DFT results

F1 In1 O1 (space group Fddd, No. 70)
functional: r²SCAN
net magnetic moment μ: 0.00 μB per atom

CaCu3O4 (space group Pm-3n)
functional: r²SCAN+U
maximum local moment m_max: 0.59 μB
saturation magnetization: 0.00 T
energy of the lowest non-ferromagnetic order relative to the ferromagnetic state: -73.8 meV per magnetic atom

BiGaO3 (space group Pcca)
functional: r²SCAN
volumetric mass density: 7.79 g/cm^3
energy relative to competing phases: 16 meV atom⁻¹
cohesive energy: 4.41 eV atom⁻¹

B1 Ir1 Y1 (space group Imma, No. 74)
functional: the learned potential PET-MAD, at its own relaxed structure and not DFT's
equilibrium volume predicted by a machine-learned interatomic potential: 16.03 Å^3/atom
MLIP formation energy (MLIP-relaxed structures): -0.523 eV atom⁻¹
ML-potential decomposition energy (negative if stable, all structures relaxed with the same potential): 300 meV atom⁻¹

Co1 Ir2 Mn1 (space group Pmma, No. 51)
functional: r²SCAN
volumetric mass density: 15.68 g/cm^3
energy relative to competing phases: 101 meV atom⁻¹
cohesive energy: 5.69 eV atom⁻¹
density of states at the Fermi energy: 0.70 per eV per atom

Ge1 Ir1 (space group Pnma, No. 62)
functional: r²SCAN
bulk modulus K: 185 GPa

Am1 La5 Pu1 Th8 (space group P3m1, No. 156)
functional: r²SCAN+rVV10
shear modulus μ: 28.7 GPa
modulus of elasticity in tension: 69 GPa

Ge1 Mn2 Sn1 (space group P6/mmm, No. 191)
functional: r²SCAN
volumetric mass density: 7.23 g/cm^3
energy relative to competing phases: 103 meV atom⁻¹
cohesive energy: 3.43 eV atom⁻¹
density of states at the Fermi energy: 0.36 per eV per atom

Li6Cd2O2(O2)3 (space group R3m)
functional: r²SCAN+rVV10
volumetric mass density: 4.21 g/cm^3
energy relative to competing phases: 77 meV atom⁻¹
cohesive energy: 3.62 eV atom⁻¹
density of states at the Fermi energy: 0.09 per eV per atom

Ca1 O3 Se1 (space group R3c, No. 161)
functional: r²SCAN
shear modulus μ: 34 GPa
modulus of elasticity in tension: 89 GPa

Al1 Fe2 Ta1 (space group P3m1, No. 156)
functional: HSE
calculated energy gap: 0.00 eV

MnFeZr2O5N (space group P31m)
functional: r²SCAN+U, by a search for non-collinear orders
net magnetic moment (non-collinear calculation): 0.00 μB per formula unit

Mg8CuAs6 (space group P31m)
functional: r²SCAN
net magnetic moment μ: 0.00 μB per atom

Ga2O3 (space group Im-3m)
functional: r²SCAN
shear modulus μ: 93 GPa
modulus of elasticity in tension: 233 GPa
experimental value: Ga2O3 (β, C2/m): shear modulus = 88 GPa (298 K, Voigt average of measured single-crystal stiffnesses), Young's modulus = 261 GPa (single crystal, nanomechanical resonators)

Fe3 Ga2 (space group I4/mmm, No. 139)
functional: r²SCAN
net magnetic moment μ: 1.50 μB per atom

Mn2 Rh2 S5 (space group C2/c, No. 15)
functional: r²SCAN+rVV10
V/N: 17.8 Å^3/atom

Sn3O5Te (space group P-62m)
functional: r²SCAN+rVV10
volumetric mass density: 5.03 g/cm^3
energy relative to competing phases: 307 meV atom⁻¹
cohesive energy: 4.37 eV atom⁻¹

tetragonal Mn2RhSn (space group I-4m2)
functional: r²SCAN
shear modulus μ: 57 GPa
modulus of elasticity in tension: 148 GPa

Al1 In1 O5 Sr2 (space group P2₁/c, No. 14)
functional: r²SCAN
calculated smallest valence-to-conduction band separation at the same k-point: 3.00 eV

O5 Sn3 Ti1 (space group P-1, No. 2)
functional: r²SCAN+rVV10
net magnetic moment μ: 0.00 μB per atom

PtHg (space group P6/mmm)
functional: r²SCAN
volumetric mass density: 15.83 g/cm^3
cohesive energy: 3.19 eV atom⁻¹
density of states at the Fermi energy: 0.548 per eV per atom

C1 Cr2 (space group P-3m1, No. 164)
functional: r²SCAN
volumetric mass density: 6.35 g/cm^3
cohesive energy: 4.78 eV atom⁻¹
density of states at the Fermi energy: 0.715 per eV per atom

Mn2 Ti1 (space group P6₃/mmc, No. 194), double counting: fixed, bands: r2scan, kelvin: 600
functional: r²SCAN+DMFT at 600 K with a fixed double counting
magnetic-ion character at the poorer band edge in DMFT, set to 0 if gapless or if a wide band determines the gap: 0.00 %

alpha-BiB3O6 (space group C2)
functional: r²SCAN
bulk modulus K: 52 GPa
experimental value: bulk modulus = 38 GPa (high-pressure powder XRD)

O6 Ti1 V2 (space group I4/mmm, No. 139)
functional: r²SCAN+U
V/N: 8.9 Å^3/atom

Cr1 O6 V1 W1 (space group P-42₁m, No. 113)
functional: r²SCAN+U
volumetric mass density: 6.71 g/cm^3
energy relative to competing phases: 1 meV atom⁻¹

Nb1 Sr1 (space group P2₁/c, No. 14)
functional: r²SCAN
remark: the magnetic order is undecided
net magnetic moment μ: 0.01 μB per atom

Cu3VS3 (space group P1)
functional: r²SCAN+rVV10
V/N: 16.3 Å^3/atom

Ac1 O4 Ta1 (space group C2/c, No. 15)
functional: r²SCAN
V/N: 14.8 Å^3/atom

Ag1 O3 Zr1 (space group Pc, No. 7)
functional: r²SCAN
V/N: 12.8 Å^3/atom

In2SiS5 (space group C2/m)
functional: r²SCAN+rVV10
volumetric mass density: 3.68 g/cm^3
energy relative to competing phases: 11 meV atom⁻¹
cohesive energy: 3.94 eV atom⁻¹

Cl7 Sb1 Zn1 (space group C2/c, No. 15)
functional: r²SCAN+rVV10
net magnetic moment μ: 0.00 μB per atom